HSE06 predicts that Bi4Pb7Se13 (C2/m) has a lattice parameter a of 14.145 Å, a lattice parameter b of 4.240 Å, a cell length c of 23.890 Å and a lattice angle β of 96.75 deg. As measured, it has a = 13.991, b = 4.262, c = 23.432 Å (300 K, on the paper's own axes). MS2 gives HfMo2 (Fd-3m) a net magnetization of 0.0 μB per atom. r2SCAN predicts that cubic perovskite CoF3Rb has a binding energy per atom relative to free atoms of 4.23 eV per atom. r2SCAN predicts that scheelite CaO4W has a binding energy per atom relative to free atoms of 6.44 eV per atom.